DFT results

compound & symmetry & case & functional & remark & result & measured \\
\hline
Ga$_{2}$InSb$_{2}$As & P3m1 & under 6 GPa & PBE0@PBE & - & calculated bandgap 1.63 eV & - \\
PbSrNb$_{2}$O$_{6}$ & P4/mmm & (001) plane strained biaxially by +2.4% & PBE & - & density of states within about 0.2 eV of the Fermi energy 0.334 states/eV per atom; E(ε) − E(0) 15.17 meV per atom; average in-plane normal stress (+ tensile, − compressive) 7.436 GPa & - \\
MoO2Se & P4/mmm & - & PBE & - & lattice parameter a 3.783 Å; unit cell dimension c 5.114 Å; theoretical density 4.695 g/cm^3; nearest-neighbor distance averaged over all atoms 2.058 Å; minimum first-shell distance around Se 2.557 Å; distance from selenium to the furthest atom in its first coordination sphere 2.557 Å & - \\
ZnAl$_{2}$GeO$_{6}$ & P$\bar{3}$m1 & - & PBE+D3(BJ) & - & theoretical density 4.449 g/cm^3; nearest-neighbor distance averaged over all atoms 1.847 Å; lattice parameter a 2.990 Å; unit cell dimension c 13.88 Å; average distance from the Ge site to its 6 nearest neighbors 1.968 Å & - \\
Ti$_{2}$AgIn & P4mm & under uniaxial strain of -1% in the [100] direction & PET-OMat-S (machine-learned potential) & without LO-TO splitting & highest-frequency Γ mode without LO–TO splitting 271 cm^-1 & - \\
rutile stannic oxide & - & (001) plane strained biaxially by -1.6% & revTPSS & - & cell volume per atom 12.1 Å^3/atom & unstrained SnO2 (P42/mnm): volume = 11.92 Å³/atom (diffraction) \\
Al$_{3}$SbAs$_{2}$ & P3m1 & - & LDA & - & hole effective mass (harmonic mean over directions) 0.214 m0 & - \\
Pb2BiVO6 & P4/mmm & at 2 GPa & PBEsol & not the ground state & largest atomic spin magnetic moment 0.944 Bohr magnetons & - \\
SnSi4C5 & R3m & -1.2% biaxial strain in the (10-10) plane & LDA & - & cell volume per atom 11.0 Å^3/atom & - \\
trigonal SnGeTi2O8 & P3, trigonal & under an applied pressure of 1.5 GPa & r2SCAN & - & cell volume per atom 20.6 Å^3/atom & - \\
CuPt-ordered Ga2PAs & R3m & - & GFN1-xTB (tight binding) & - & cell volume per atom 23.2 Å^3/atom & - \\
L12 yttrium trialuminide & - & - & LDA (VWN) & doubtful & mean Fermi velocity ⟨v$_{F}$⟩ 8.061 10⁵ m/s & - \\
Al3PAs2 & P3m1 & - & PBEsol & - & polycrystalline transverse sound velocity 3.553 km s⁻¹; Debye characteristic temperature from elastic data 420.1 K & - \\
TiTaC$_{2}$ & C2/m & under uniaxial strain of +2.25% in the [001] direction & TPSS & - & density of states within about 0.2 eV of the Fermi energy 0.292 states/eV per atom & - \\
lithium hydride & Fm$\bar{3}$m & - & PBE & - & mean clamped-ion dielectric constant 4.377; static refractive index n(0) averaged over directions 2.092; signed birefringence (n$_{ε}$ − n$_{ω}$) 0.000 & electronic permittivity = 3.6 (NaCl type, infrared reflectivity oscillator fit), refractive index = 1.9847 (at 589.2 nm, 298 K, prism refraction) \\
Hf$_{2}$CSi & Pmmn & under 3 GPa & PBE & - & cell volume per atom 15.5 Å^3/atom & - \\